First-principles data

r2SCAN0 gives α-strontium phosphate in R3̄m, No. 166 a V/N of 13 Å³ per atom. As measured, it has a volume of 12.69 Å³/atom (diffraction).

rVV10 predicts that BaCuSF (barium copper sulfur fluoride) in P4/nmm, No. 129 has a V/N of 19 Å³ per atom.

LAK gives KCN in Pmmn a V/N of 22 Å³ per atom.

HSE06+D3 gives C14 Laves phase TaFe₂ a V/N of 14 Å³ per atom.